Computed values

SnTi2 (space group P63/mmc) / DFT (r2SCAN) / net spin moment: 0.00 μ_B/atom
HgMgBa4P4 (space group Cm) / r2SCAN+rVV10 / volume: 30.3 Å³ per atom
MnCuSeI (space group P4/nmm) / r2SCAN+rVV10 / formation energy per atom: -0.52 eV per atom
IrOs4Ta2SiB2 (space group P4/mbm) / DFT (PBE) / calculated E_gap: 0.00 eV
SnMgLi2S4 (space group P4122) / DFT (r2SCAN) / volume: 18.0 Å³ per atom
InNi2Li (space group Fm-3m) / DFT (r2SCAN) / volume: 13.2 Å³ per atom
niobium oxide diiodide (NbOI2) (space group C2) / HSE06+D3 / calculated min. direct gap: 1.81 eV / calculated E_g^SOC: 1.64 eV / volumetric mass density: 5.86 g/cm3 / signed distance to the hull of all other phases (positive above): -31 meV per atom; vs experimental value: NbOI2 (C2): optical gap 1.74 eV (nanostructure, 100 nm, optical absorption)
tin(II) bromide (SnBr2) (space group P42/mnm) / r2SCAN+rVV10 / volume: 35.8 Å³ per atom
KTlF4 (space group I41/a) / DFT (r2SCAN) / calculated E_gap: 3.05 eV
CrRuCl6 (space group P2/c) / r2SCAN+U (remark: the magnetic order is undecided) / highest magnetic moment on any atom: 2.75 Bohr magnetons / saturation magnetic polarisation J_s: 0.00 T / FM stabilisation energy against the most favourable competing order: 0.0 meV per magnetic atom
CoMgLa2O6 (space group P21/c) / r2SCAN+U / highest magnetic moment on any atom: 0.97 Bohr magnetons / saturation magnetic polarisation J_s: 0.00 T / FM stabilisation energy against the most favourable competing order: -1 meV per magnetic atom
LiMnSb (space group P4/nmm) / r2SCAN+rVV10 / volumetric mass density: 4.58 g/cm3 / E_coh per atom: 3.10 eV per atom
Be5MgN4 (space group P21/m) / DFT (PBE) / volumetric mass density: 2.80 g/cm3 / E_coh per atom: 5.10 eV per atom
Cu2BaO4 (space group Cmmm) / DFT (r2SCAN) / volumetric mass density: 4.98 g/cm3 / E_coh per atom: 4.47 eV per atom
VFeMnO5 (space group C2/c) / r2SCAN+U / volume: 12.5 Å³ per atom
ScCuBaTe3 (space group Cmcm) / hybrid DFT (HSE06) / calculated E_gap: 0.91 eV
Mn3Na2RbP3 (space group P4/nmm) / DFT (r2SCAN) / volume: 20.9 Å³ per atom
niobium nitride (NbN) (space group I4/m) / DFT (r2SCAN) / volume: 13.1 Å³ per atom; vs experimental value: NbN (Fm-3m): volume 10.52 Å³/atom (diffraction)
IrLaSi (space group I41md) / DFT (PBE) / incompressibility: 116 GPa
rhombohedral antimony telluride (space group R-3m) / r2SCAN+rVV10 / volumetric mass density: 6.33 g/cm3 / E_coh per atom: 2.75 eV per atom; vs experimental value: density 6.5 g/cm³ (rhombohedral), cohesive energy 2.53 eV per atom (heats of formation)
vanadium sesquioxide (V2O3) (space group P-1) / r2SCAN+U / calculated min. direct gap: 1.22 eV; vs experimental value: V2O3 (monoclinic, C2/c): optical gap 0.66 eV (low-temperature insulating phase)
ordered WTe1.5S0.5 (space group Cm) / hybrid DFT (HSE06) / calculated E_gap: 1.30 eV
NaCuMnS2 (space group P4/nmm) / DFT (r2SCAN) / volumetric mass density: 3.40 g/cm3 / signed distance to the hull of all other phases (positive above): 123 meV per atom / E_coh per atom: 3.67 eV per atom / DOS at E_F: 0.44 per eV per atom
NbAg3O4 (space group P2/c) / hybrid DFT (HSE06) / calculated min. direct gap: 2.22 eV